- R-niobium(V) oxide, -1% biaxial strain in the (001) plane: PBE mean in-plane stress σ_∥ (positive = tensile) -3.630 GPa
- germanium disulfide in I-42d, No. 122, +2% uniaxial strain along [110]: PET-OMat-S (machine-learned potential) strain energy per atom 0.548 meV atom⁻¹, applied uniaxial stress (σ > 0 for tension) 0.336 GPa
- Al3In3N4P2 in P3m1, No. 156, at 3 GPa: r2SCAN electronic DOS in a window of about ±0.4 eV centered on the Fermi energy 0.065 states/eV per atom
- CuNaH2S2 in Pccm, No. 49, +1% biaxial strain in the (010) plane, other dimensions held: HSE03 theoretical minimum vertical band gap 2.788 eV
- strontium lanthanum gallate in I4mm, No. 107, +1% uniaxial strain along [110]: WC volume per atom 13.4 Å³ per atom
- Ba2ZrTiO6 in P4/mmm, +1% biaxial strain in the (110) plane: rigid-ion Morse (force field) volume per atom 13.9 Å³ per atom
- Zr2HfN3 in C2/m, No. 12: PET-MAD-S 1.6 (machine-learned potential) volume per atom 12.0 Å³ per atom
- cadmium sulphide in P6_3mc, No. 186, +0.5% biaxial strain in the (10-10) plane: LDA volume per atom 24.5 Å³ per atom; vs experimental value: unstrained CdS (F-43m): volume = 24.81 Å³/atom (diffraction)
- hexagonal cadmium telluride in P6_3mc, No. 186: PBEsol volume per atom 33.9 Å³ per atom; vs experimental value: CdTe (F-43m): volume = 34.01 Å³/atom (diffraction)
- NiPt2ZrSi4 in Pm, No. 6, -2.4% uniaxial strain along [001]: r2SCAN electronic DOS in a window of about ±0.2 eV centered on the Fermi energy 0.484 states/eV per atom
- In10HgCa in P6/mmm, No. 191: PET-OMAD-S (machine-learned potential) formation energy 0.02 eV/atom
- PbAl2O4 in Cc, on the lattice of PbGa2O4: PBE (remark: doubtful) electron band mass 0.88 m_0